First-principles data

B19 WIr | PET-OMAD-S (machine-learned potential) | mean atomic volume 14.7 A^3/atom [measured: volume 14.78 Å³/atom (diffraction)]
LaHfIr2 (P4/mmm) | SG4 | direction-averaged resistivity scaling figure of merit (ρ_0λ) 9.803 10⁻¹⁶ Ω m² | basal-plane ρλ 10.39 10⁻¹⁶ Ω m² | ρ × λ parallel to the c axis 8.801 10⁻¹⁶ Ω m² | Poisson's ratio (Voigt–Reuss–Hill average) 0.361 | polycrystalline longitudinal elastic wave velocity v_l 3.813 km s⁻¹ | shear sound speed (polycrystalline) 1.780 km s⁻¹
Ba2BiO6 (#225) | MACE-MPA-0 (machine-learned potential) | E_form -1.34 eV atom⁻¹
Pb4SnSTe4 (R-3m), -1% biaxial strain in the (10-10) plane | HSE06 hybrid DFT | calculated band gap E_g 0.72 eV